formula	symmetry	case	expt.	method	remark	result
Sr3Ti2PbO9	P4/mmm	-	-	LDA	-	calculated minimum direct energy gap 1.519 eV
SiC	I-4m2	biaxially strained by -2% in the (001) plane	unstrained SiC (α, P63mc): band gap = 2.9 eV (indirect, approximate)	r2SCAN	-	calculated band gap E_g 0.00 eV
Rb4CuPBr3	P-6m2	at 0.5 GPa	-	PBE	-	density of states within about 0.2 eV of the Fermi energy 0.231 states/eV per atom; highest spin magnetic moment among all atomic sites 0.024 Bohr magnetons
CaWO3	Pm-3m	-	-	PBEsol	-	bulk elastic modulus 215 GPa
Co2CO	P-6m2	keeping the Cr2CO lattice	-	WC	-	net spin moment 0.53 Bohr magnetons per atom
Ge2ZrSnO6	R3m	(10-10) biaxial strain, ε_∥ = +2%, ε_⊥ = 0	-	PBEsol	-	elastic strain energy 8.089 meV atom⁻¹; mean biaxial stress (tension positive) 4.745 GPa
Sn2WSiO8	R3m	-	-	WC	-	volume per atom 27.3 A^3/atom
GeSb2S4	-	sheet, +2.4% uniaxial strain in its plane, at right angles to a shortest lattice vector, other dimensions held	-	LDA	doubtful	vacuum work function 5.43 eV
cubic Ba2BiTaO6	-	-	-	PBEsol	-	arithmetic mean of the Voigt and Reuss shear moduli 59.23 GPa; VRH-averaged elastic modulus E 155.6 GPa; stiffness matrix element C11 277.5 GPa; stiffness matrix element C12 69.75 GPa; stiffness matrix element C44 39.92 GPa
Pb2HfTiO6	I4/m	biaxially strained by -1.6% in the (001) plane	-	PBEsol	-	relative change in the (001) interplanar spacing 1.313 %
Mg2SiO4	Pbam	pressure: 7.5 GPa	Mg2SiO4 (Pnma) at ambient pressure: volume = 10.34 Å³/atom (diffraction)	MACE-MPA-0 (machine-learned potential)	-	volume per atom 8.7 A^3/atom
Ga3P2N	-	sheet	-	PBEsol	-	valence band maximum below the vacuum level 4.93 eV
Sn2S3Se	P3m1	-	-	PBE+D3(BJ)	-	a-axis length 3.706 Å; lattice parameter c 11.68 Å; ρ 4.930 g cm⁻³; mean distance to the closest neighbouring atom 2.609 Å
B2NP	Cmm2	at 1 GPa	-	PBEsol0	-	calculated minimum direct energy gap 2.489 eV
K2TaSbO6	P4/mmm	-	-	LDA	-	enthalpy of formation -2.47 eV atom⁻¹
GaAlAsSb	I2_12_12_1	-	-	HSE06	-	calculated band gap E_g 1.41 eV
ScBAlN3	P3m1	-	-	PET-OMAD-S (machine-learned potential)	without LO-TO splitting	maximum zone-center phonon frequency (no LO-TO splitting) 1030 cm⁻¹
Sr3CdIrO6	R-3c	biaxially strained by +1.6% in the (0001) plane	-	PBE	-	calculated band gap E_g 0.00 eV
CaPbHfTiO6	Pm	-	-	WC	doubtful: the cell's symmetry or starting geometry may have kept it from a lower structure	direction-averaged hole mass m_h (harmonic mean) 1.619 m0
rock-salt VN	Fm-3m	-	-	PBEsol	-	density of states within about 0.2 eV of the Fermi energy 0.824 states/eV per atom; average v_F 4.512 10⁵ m/s
CuAu-ordered GaAlN2	-	-	-	r2SCAN	-	calculated band gap E_g 3.36 eV
PtNi4	R-3m	biaxially strained by +1% in the (0001) plane	-	EAM (force field)	-	volume per atom 11.8 A^3/atom
perovskite NaZnF3	-	biaxially strained by +3% in the (001) plane	-	r2SCAN	-	d_max from Na to its first coordination shell 2.790 Å; relative change in the (001) interplanar spacing -3.035 %
MnFeCo6	P4/mmm	-	-	PBEsol	-	enthalpy of formation 0.07 eV atom⁻¹